Simulation summary

## Ba3IrMn2O9 (barium iridium manganese oxide) (No. 160)
PBEsol results
lattice parameter a: 5.623 angstrom
lattice parameter c: 21.38 angstrom
density: 7.302 g/cc
⟨d_NN⟩: 2.101 angstrom

## ordered Cs0.5K0.5GeBr3 (No. 6), ε_[100] = -2%, uniaxial
PBEsol results
calculated minimum direct energy gap: 2.910 eV

## TiBiFe2O6 (titanium bismuth iron oxide) (No. 146), +2% equibiaxial strain in (0001)
PBEsol results
out-of-plane strain ε_⊥ for the (0001) orientation: -2.477 %

## Nb5Ge3 (niobium germanide) (No. 140), -2% equibiaxial strain in (001)
r2SCAN results
volume per atom: 16.4 Å^3/atom

## TiSnO4 (titanium tin oxide) (No. 5)
PBEsol results
formation energy per atom: -2.16 eV atom⁻¹

## ordered Sn0.25Ge0.375Si0.375 (No. 8), ε_[001] = -0.8%, uniaxial
PBE results
ΔE vs. the undeformed cell: 0.538 meV per atom
uniaxial stress σ (positive in tension): -0.749 GPa

## Hf2NbO6 (hafnium niobium oxide) (No. 164), ε_[0001] = -1.2%, uniaxial
PBE results
ΔE vs. the undeformed cell: 0.897 meV per atom
uniaxial stress σ (positive in tension): -1.929 GPa

## MnNbO4 (I-4m2)
PBEsol results
net spin moment: 0.66 μB per atom

## Ba2CuB6O12 (No. 148)
PBE results
remark: doubtful: it includes the strain energy of another functional's geometry
formation energy per atom: -2.44 eV atom⁻¹

## ScCuS2 (P3m1), -0.8% uniaxial strain along [0001]
GW (G0W0@LDA) results
calculated bandgap energy: 1.83 eV
lab value: unstrained ScCuS2 (P3m1): band gap 1.8 eV (optical absorption)

## TlNiAsO4 (No. 15)
r2SCAN results
maximum site-projected spin moment: 1.680 μB

## Sr3O2Se (No. 164)
r2SCAN results
formation energy per atom: -2.65 eV atom⁻¹

## ZrMoN2 (P-6m2), +1% biaxial strain in the (0001) plane
PBEsol results
out-of-plane strain ε_⊥ for the (0001) orientation: -1.034 %

## MgZn2Se3 (P3m1)
PBE results
ε_s: 9.6

## L10 NiZn (No. 123), -0.8% equibiaxial strain in (001)
PBE results
lattice parameter a: 2.695 angstrom
lattice parameter c: 3.322 angstrom
density: 8.542 g/cc
⟨d_NN⟩: 2.528 angstrom
d_min(Zn–first shell): 2.528 angstrom
maximum distance from Zn to its first-shell neighbors: 2.695 angstrom
lab value: unstrained NiZn (β1, CuAu (L1_0) type, P4/mmm): a = 2.747, c = 3.19 Å (at 50 at.% Ni, X-ray diffraction)

## ordered Zr0.25Ti0.75GeSi (No. 5), ε_[001] = +1%, uniaxial
r2SCAN results
calculated bandgap energy: 0.00 eV